compound; space group; system; functional; remark; highest-frequency Γ mode without LO–TO splitting [cm-1]; experimental value
rocksalt CdSe; -; +2.4% biaxial strain in the (110) plane, other dimensions held; vdW-DF-cx; without LO-TO splitting; 85; unstrained CdSe (wurtzite, P63mc): zone-centre TO phonon = 172 cm⁻¹ (E1 (E perpendicular to c))
zincblende BeSe; -; +2.4% biaxial strain in the (111) plane; SevenNet-l3i5 (machine-learned potential); without LO-TO splitting; 465; BeSe (F-43m): highest zone-centre phonon = 501 cm⁻¹ (film, Raman scattering)
HgMg4S2Te3; #160; -; MACE-MPA-0 (machine-learned potential); without LO-TO splitting; 348; -
Zr2Co2Ag; #71; +1.5% biaxial strain in the (001) plane; DFT-r2SCAN; without LO-TO splitting; 296; -
Ga2BP3; #36; -0.75% uniaxial strain along [010]; DFT-r2SCAN; without LO-TO splitting; 703; -
W2Mo4RuIr; #47; -; PET-OMAD-S (machine-learned potential); without LO-TO splitting; 267; -
MnRh2Al3; P4/mmm; -; DFT-PBEsol; without LO-TO splitting; 408; -
GaAl2B2N5; Cm; +5.4% shear strain between [001] and [010]; DFT-HSE06; without LO-TO splitting; 1034; -
ordered AlP0.2Sb0.8; #160; at 3 GPa; DFT-PBEsol; without LO-TO splitting; 434; -
CaRh2GaSi; #107; at 10 GPa; DFT-r2SCAN; without LO-TO splitting; 407; -
RbScO2; P63/mmc; at 3 GPa; DFT-PBEsol; without LO-TO splitting; 597; -
Ag4O3; I41/amd; -; DFT-r2SCAN; without LO-TO splitting; 527; -